{"formula": "Sc₄Bi₃Se", "sg": "Cmmm", "xc": "r2SCAN+rVV10", "volume per atom [Å³/atom]": 25.1}
{"formula": "Ho₃ScO₆", "sg": "R3̄", "xc": "HSE06 hybrid DFT", "volume per atom [Å³/atom]": 13.8}
{"formula": "Ca₂SnO₄", "sg": "Pbam", "xc": "HSE06 hybrid DFT", "volume per atom [Å³/atom]": 13.0, "experiment": "volume = 13.02 Å³/atom (diffraction)"}
{"formula": "CdAlBiTe", "sg": "Pmn21", "xc": "r2SCANh", "volume per atom [Å³/atom]": 33.3}